First-principles data

DFT (r2SCAN) run on MoWAg2CuAl3 (space group P4mm, #99), (1,1) superlattice (remark: doubtful: the average over energy may be far from the value at the Fermi level itself, and can even change the other way) finished: density of states within about 0.4 eV of the Fermi level = 0.554 states/eV per atom
DFT (r2SCAN) run on NiSnSb2 (space group P3m1, #156) finished: volume = 28.1 Å³/atom
PET-OMAD-S (machine-learned potential) run on Cu2AlInBr8 (space group C2, #5), (1,1) superlattice finished: energy of formation = -0.84 eV/atom
WC run on Sr4GeSi3 (space group Pmm2, #25) (remark: doubtful: it includes the strain energy of another functional's geometry) finished: energy of formation = -0.63 eV/atom
DFT-PBEsol run on L12 PtCo3 finished: density of states within about 0.4 eV of the Fermi level = 1.172 states/eV per atom, spin polarisation near the Fermi level = -56.61 %, largest spin moment on one atom = 1.729 μB
DFT (r2SCAN) run on Sc4CuAuZnAl (space group P3m1, #156), (3,3) superlattice finished: density = 5.924 g/cm³, mean distance to the nearest neighbour = 2.832 Å, lattice constant a = 4.724 Å, lattice constant c = 23.18 Å, mean distance from Cu to its 14 nearest neighbours = 3.068 Å, mean distance from Au to its 14 nearest neighbours = 3.111 Å
DFT (r2SCAN) run on ZrTiSi (space group P4/nmm, #129), (1,1) superlattice finished: density = 5.170 g/cm³, mean distance to the nearest neighbour = 2.618 Å, lattice constant a = 3.827 Å, lattice constant c = 7.334 Å, mean distance from Ti to its 5 nearest neighbours = 2.722 Å, mean distance from Zr to its 5 nearest neighbours = 2.734 Å
DFT-PBEsol run on delafossite CuAlO2 (space group R-3m) (remark: doubtful: two programs disagree under PBEsol) finished: hole mass (harmonic mean over directions) = 2.072 m_e; vs experimental value: hole mass = 0.9 m_e (delafossite 3R, single crystal, in the basal plane, 300 K, ARPES)